compound, space group, case, method, remark, result, observed
Sr3Ga4, Immm, "(010) surface, 11.8 Å film", r2SCAN, -, computed band gap 0.00 eV, -
RuIr4Co3, P4/mmm, "(110) surface, 3.7 Å film", PET-OMat-S (machine-learned potential), -, surface energy γ 2.80 J m-2, -
rhombohedral Al4C3, R-3m, "W substituting for Al (4-fold site), 1 in 28", LDA, doubtful: it includes the strain energy of another functional's geometry, energy of substitution 3.74 eV, -
Sc6SiSe5 (010) surface, C2/m, 11.5 Å thin film, HSE06, doubtful: it includes the strain energy of another functional's geometry, surface energy γ 0.83 J m-2, -
LiBa2RuO6, Fm-3m, "strontium on the barium site, site fraction 1/8", HSE06, -, D(E) averaged from about 0.4 eV below to about 0.4 eV above EF 0.048 states/eV per atom; spin polarisation in the vicinity of the Fermi level 90.53 %; net magnetic moment of the simulation cell (spin only) 4 Bohr magnetons; max. atomic spin moment ms 0.581 Bohr magnetons, -
IrB, P4/nmm, "(100) surface, 8.5 Å film", r2SCAN+SOC, -, work function Φ 5.18 eV, -
Ag2In, Cmcm, "(001) surface, 4.8 Å film", r2SCAN, -, work function Φ 4.33 eV, -
CoGaGe (100) surface, P4/nmm, 9.8 Å thin film, PBEsol, -, mean distance to the closest neighbouring atom 2.360 Å; separation of the film's two opposite outermost atomic planes 8.304 Å; minimum interatomic distance 2.277 Å, -
CaHf4Zn5 (110) surface, P4/mmm, 7.0 Å thin film, PBEsol, -, work function Φ 4.04 eV, -
SrAuCuGe2 (100) surface, I-4m2, 10.9 Å thin film, LDA, -, computed band gap 0.00 eV, -
Hf3ZrV4C6N2, Pm, -, r2SCAN, -, E_form -1.01 eV atom⁻¹, -
Li3PSO3, Cm, -, r2SCAN, -, E_form -2.18 eV atom⁻¹, -
RuCuAl4, P4/nbm, -, PET-OMAD-S (machine-learned potential), -, lowest ω_opt(Γ) (< 0 if imaginary) 110.3 cm^-1, -
Y4Ag (101) surface, I4/mmm, 3.5 Å thin film, WC, -, D(E) averaged from about 0.2 eV below to about 0.2 eV above EF 2.203 states/eV per atom, -
SnS, P21/m, "selenium on the sulfur site, site fraction 1/16", HSE06, -, computed largest energy gap near the Fermi level 0.667 eV; computed highest occupied to lowest unoccupied eigenvalue gap 0.667 eV, "undoped SnS (phase not stated): band gap = 1.1 eV (indirect, bulk)"
Sn2WMoS8, P3m1, "chlorine on the sulfur site (site 5 of 8), site fraction 1/32", optB88-vdW, -, computed highest occupied to lowest unoccupied eigenvalue gap 0.000 eV, -
Fe3Ga2 (11-20) surface, R-3m, 8.1 Å thin film, HSE06, "doubtful: the cells may be in different spin or electronic states, so their differences needn't come from the stated change", magnetic moment per atom 1.65 μ_B/atom, -
MoVS3Te, P3m1, "I substituting for Te (next to 3 Mo), 25% I", PBEsol+DMFT, -, maximum long-time d-shell magnetic moment in the paramagnetic phase 0.765 Bohr magnetons; largest instantaneous d-electron local moment 1.970 Bohr magnetons, -
LiInSe2, R-3m, "(10-10) surface, 6.7 Å film", mBEEF, doubtful: it includes the strain energy of another functional's geometry, surface energy γ 0.28 J m-2, -
BaIn2S2Se2, Cccm, "arsenic on the sulfur site, site fraction 1/8", r2SCAN+D3(BJ)-ATM, -, computed highest occupied to lowest unoccupied eigenvalue gap 0.808 eV, -
Hf4Ti3CN6, R3m, "Mo substituting for Hf (site 4 of 4), 25% Mo", TPSS, -, D(E) averaged from about 0.4 eV below to about 0.4 eV above EF 0.413 states/eV per atom, -
YMoN3, Ama2, -, PBEsol, -, aggregate shear-wave velocity VS 3.440 km s⁻¹; θD from elastic constants 470.8 K, -
orthorhombic perovskite NaUO3, -, -, r2SCAN, -, max. atomic spin moment ms 1.086 Bohr magnetons, "ordered moment = 0.2 μB (for U, low-temperature neutron powder diffraction)"
RbTlS, R3m, "Ra substituting for Rb, 1 in 12", PBEsol, "doubtful: the moment doesn't fit the electron count, so bands are partly filled on this k-mesh", net magnetic moment of the simulation cell (spin only) 0.750 Bohr magnetons; max. atomic spin moment ms 0.042 Bohr magnetons, -
AgAlS2, P3m1, "tellurium on the sulfur site (4-fold site), Te doping level: 12.5%", HSE12, -, computed largest energy gap near the Fermi level 2.313 eV; computed highest occupied to lowest unoccupied eigenvalue gap 2.313 eV, "undoped AgAlS2 (I-42d): band gap = 3.13 eV (single crystal, room-temperature gap)"
Sr6Zn5Al, Cmmm, -, r2SCAN+D3(BJ)-ATM, -, computed band gap 0.00 eV, -
Fe8N (101) surface, I4/mmm, 12.4 Å thin film, HISS, doubtful: this k-mesh is coarse for a metal, work function Φ 4.52 eV, -
MgSnSi2O7, C2, "gallium on the silicon site, site fraction 1/6", TASK, -, net magnetic moment of the simulation cell (spin only) 1 Bohr magnetons; max. atomic spin moment ms 0.181 Bohr magnetons, -
Cs2PdF4, P4/mmm, "strontium on the cesium site, site fraction 1/8", r2SCAN, -, c lattice constant 3.901 Å; mean dopant–neighbour distance over the 8 closest atoms 2.565 Å; relative variation of the volume per atom -4.974 %, -
Pt2NiZn (100) surface, I4/mmm, 3.9 Å thin film, WC, -, magnetic moment per atom 0.17 μ_B/atom, -
Co4PtNi8 (110) surface, C2/m, 9.6 Å thin film, PET-OMat-S (machine-learned potential), -, surface energy γ 2.42 J m-2, -
CsRbCd2Sb2, P4mm, -, MACE-MPA-0 (machine-learned potential), -, compression modulus 17 GPa, -